DFT results

When RbMg3CdP3 in Pmm2 is calculated with r2SCAN meta-GGA, the calculated VBM–CBM gap is 1.58 eV.

We ran WC on the (100) surface of Li4CuNBr2 in Immm (9.1 Å film) (remark: doubtful: it includes the strain energy of another functional's geometry) and found that its surface energy σ is 0.90 J/m^2.

When the (11-20) surface of SrCu3 in R-3m (4.2 Å film) is calculated with N12-SX, the WF is 3.28 eV.

When a neutral Zn vacancy (V_Zn) (site 3 of 3) in Mg3CdZn3O7 in R3m, rhombohedral (supercell size: 42 atoms, reference: pure elements) is calculated with MACE-MPA-0 (machine-learned potential), the formation energy E_f is 5.04 eV.

We ran r2SCAN meta-GGA on a (111)-oriented surface of ZrCd3 in Pm-3m, cubic (slab thickness = 12.5 Å) and found that its avg. NN distance rNN is 3.043 Å, its film thickness (nucleus to nucleus) is 10.13 Å and its shortest interatomic distance is 3.012 Å.

When Hf substituting for Nb (Hf_Nb) (next to 12 Al) in Ti3Nb3Al10 in Cmmm, orthorhombic (substitution level 1/6) is calculated with r2SCAN meta-GGA, the density of states within about 0.4 eV of the Fermi energy is 0.491 states/eV per atom.

When magnesium ditantalate in C2/m, monoclinic is calculated with evGW@r2SCAN, the calculated VBM–CBM gap is 7.40 eV. Measurements on MgTa2O6 (P42/mnm) find an optical gap of 4.28 eV (at an unstated temperature, from the absorption edge in transmission, on a single crystal).

When Pb3SSe2 in C2/m, monoclinic is calculated with TPSSh, the calculated VBM–CBM gap is 0.81 eV.

We ran HISS on Na2TaVSe4 in P-6m2, hexagonal (remark: doubtful: the gap is so narrow that the bands may be crossed or inverted) and found that its calculated lowest direct bandgap is 0.086 eV.

When ZnCd3STe3 in R3m, rhombohedral is calculated with HSE06 hybrid DFT, the density is 5.468 g/cc, the avg. NN distance rNN is 2.583 Å, the a is 8.912 Å, the c is 10.83 Å, the mean interatomic distance between cadmium and its 4 nearest neighbouring atoms is 2.766 Å and the mean interatomic distance between zinc and its 4 nearest neighbouring atoms is 2.607 Å.

We ran HSE06 hybrid DFT on Cd substituting for Au (Cd_Au) in CaAuGa6 in P4/mmm, tetragonal (substitution level 1/4) and found that its density of states within about 0.4 eV of the Fermi energy is 0.253 states/eV per atom.

When KBiSeTe in R3m, rhombohedral is calculated with r2SCAN+D4, the electron effective mass is 0.18 m₀.

We ran r2SCAN meta-GGA on neutral H at an interstitial site (H_i) in VRuCoSi3 in R3m, rhombohedral (24-atom host supercell) and found that its maximum atomic displacement in the host lattice is 0.147 Å.

We ran r2SCAN+rVV10 on a 2D sheet of Cu2MoSe4 in I-42m, tetragonal (2L) and found that its ionization energy is 5.47 eV.

When a (010)-oriented surface of NbTi5C6 in C2/m, monoclinic (slab thickness = 9.2 Å) is calculated with r2SCAN meta-GGA, the WF is 3.70 eV.

We ran r2SCAN meta-GGA on Al substituting for Ti in MgTiTa2O8 in C2 (1 in 4) and found that its energy of substitution is 3.08 eV.

When a 2D sheet of MoReS4 in Cm, monoclinic (2L) is calculated with HSE06+D3(BJ), the calculated VBM–CBM gap is 0.86 eV.

We ran HSE06 hybrid DFT on a neutral I vacancy (V_I) (site 2 of 2) in InGeI3 in Cmcm, orthorhombic (30-atom host supercell) (remark: doubtful) and found that its net magnetic moment of the simulation cell (spin only) is 0.500 Bohr magnetons and its largest atomic spin magnetic moment is 0.051 Bohr magnetons.

When a 2D sheet of SrInBF6 in P1, triclinic (2L) is calculated with rVV10, the electron effective mass is 0.67 m₀.

We ran r2SCAN meta-GGA on the (110) surface of MgVO3 in Cmcm (9.3 Å film) and found that its electron affinity (EA) is 3.11 eV.

When the (100) surface of SrB2C2 in P4/mbm (10.8 Å film) is calculated with HSE06 hybrid DFT, the ionization energy is 4.34 eV.

When the (100) surface of Mg3MnO4 in I4/mmm (4.3 Å film) is calculated with HSE06 hybrid DFT (remark: not the ground state), the calculated VBM–CBM gap is 2.11 eV.

When Be substituting for Sn (Be_Sn) in cassiterite (stannic oxide) (substitution level 1/8) is calculated with r2SCAN meta-GGA, the calculated largest energy gap near the Fermi level is 2.262 eV and the calculated energy separation between the highest filled and lowest empty states is 0.000 eV. In experiments on undoped SnO2 (P42/mnm), the band gap is 3.6 eV (bulk).

We ran sX-LDA on Be2La2O5 in C2/c, monoclinic and found that its calculated largest energy gap near the Fermi level is 5.565 eV and its calculated energy separation between the highest filled and lowest empty states is 5.565 eV.